Crystal  Space group  Case  Functional  Remark  Result  lab value
Ru3As4Te2  P2_1/c  -  r2SCAN  -  cell volume per atom 19 Å³ per atom  -
Ba3VO3(BO3)  P21/c  -  r2SCAN+U  -  net spin moment 0.0 μ_B/atom  -
CaPd2AuAs  P4/nmm  -  r2SCAN  -  cell volume per atom 19 Å³ per atom  -
cesium lead tribromide (CsPbBr3)  Cmcm  -  HSEsol  -  cell volume per atom 40 Å³ per atom  CsPbBr3 (Pnma): volume 39.83 Å³/atom (diffraction)
Na2Cu2ZnTe3  P6_3mc  -  r2SCAN  -  net spin moment 0.0 μ_B/atom  -
GdRhZn2  I4/mmm  -  r2SCAN  -  calculated density 9.45 g/cc; energy above the convex hull of competing phases 144 meV/atom; cohesive energy 3.54 eV atom⁻¹; DOS at EF 0.34 per eV per atom  -
AuTeCl  P-3  -  r2SCAN+D4  -  calculated density 6.75 g/cc; energy above the convex hull of competing phases 43 meV/atom  -
GdPd2In  Fm-3m  -  r2SCAN  -  formation energy from the elements -0.8 eV atom⁻¹  -
LiAlP2S6  C2/c  -  r2SCAN+rVV10  -  formation energy from the elements -0.8 eV atom⁻¹  -
Eu2HfO5  Imm2  -  the free ion's multiplets  -  theoretical free-ion effective moment per f ion at 300 K 3.1 Bohr magnetons  -
trilithium tantalate (Li3TaO4)  I-42m  -  r2SCAN  -  calculated density 4.84 g/cc; energy above the convex hull of competing phases 72 meV/atom; cohesive energy 5.63 eV atom⁻¹  -
CaMnSi  Pnma  -  r2SCAN  -  calculated min. direct gap 0.63 eV  -
LiSrNbO4  I-4  -  PBE  -  cell volume per atom 15 Å³ per atom  -
CsFeF4  P4/nmm  -  r2SCAN+U fit to orders, Monte Carlo  -  T_N (fit to magnetic configurations) 173 K  Néel temperature 160 K
LiGd2MoO6  C2/m  -  r2SCAN  -  calculated density 6.71 g/cc; energy above the convex hull of competing phases 82 meV/atom; cohesive energy 6.18 eV atom⁻¹  -
NaZn2InSe4  R-3m  -  r2SCAN  -  calculated density 5.15 g/cc; energy above the convex hull of competing phases 26 meV/atom; cohesive energy 2.97 eV atom⁻¹  -
ordered Hg0.5Cd0.5F2  Pmc2_1  -  optB86b-vdW  -  net spin moment 0.0 μ_B/atom  -
Mn2FeGaC  P4/mmm  -  PBE  -  cell volume per atom 11 Å³ per atom  -
Cs2Zr(BO3)2  R-3m  -  r2SCAN+rVV10  -  calculated density 4.68 g/cc; energy above the convex hull of competing phases -10 meV/atom; cohesive energy 6.23 eV atom⁻¹  -
ferric selenide (Fe2Se3)  C2/m  -  r2SCAN  -  cell volume per atom 26 Å³ per atom  -
scheelite-type NaBiMo2O8  I-4  -  HSE06  -  calculated band-gap energy 3.7 eV  -
Rb3YBr6  R3  -  an optimally tuned hybrid with spin-orbit coupling  -  calculated band-gap energy 7.8 eV  -
CaGa2As2  R-3m  -  r2SCAN  -  calculated density 4.77 g/cc; energy above the convex hull of competing phases -25 meV/atom; cohesive energy 3.48 eV atom⁻¹  CaGa2As2 (trigonal): density 4.793 g/cm³ (200 K, calculated from X-ray cell)
delta-titanium dihydride  Fm-3m  -  PBE  -  formation energy from the elements -0.5 eV atom⁻¹  formation enthalpy -144.4 kJ/mol (powder, experimental value quoted from a compilation)
LiSrGaP2  P2_1/c  -  PBE  -  calculated band-gap energy 1.1 eV  -
L10 FeNi  P4/mmm  transition: Curie  LDA force theorem  -  θCW (magnetic force theorem) 1342 K; width of the magnon spectrum from force-theorem calculations 336 meV; magnon stiffness calculated with the force theorem 480 meV Å²  Fe0.5Ni0.5 (alloy, Fm-3m): spin-wave stiffness 200 meV Å² (293 K)
zirconium monogermanide (ZrGe)  Pnma  -  r2SCAN  -  calculated density 7.23 g/cc; energy above the convex hull of competing phases -27 meV/atom; cohesive energy 5.66 eV atom⁻¹; DOS at EF 0.17 per eV per atom  -
ScRh2Sb  I4/mmm  -  r2SCAN  -  calculated band-gap energy 0.0 eV  -
Li3MgCo4O8  R-3m  -  r2SCAN+U  -  formation energy from the elements -1.8 eV atom⁻¹  -
Co2FeSb3O12  I4_1md  -  r2SCAN+U  -  maximum altermagnetic spin splitting 0.40 eV; average altermagnetic spin splitting 0.099 eV  -
layered double perovskite BaNdCo2O6  -  -  PBE  4f moments left out  largest atomic magnetic moment 1.56 Bohr magnetons; magnetization 0.40 T; magnitude of the spin polarization at the Fermi level 78 %; energy gain of the FM state over the most stable alternative spin configuration 40 meV per magnetic atom  -
Ba2BiF  Cmce  -  r2SCAN  -  calculated density 5.59 g/cc; energy above the convex hull of competing phases 109 meV/atom; cohesive energy 4.02 eV atom⁻¹  -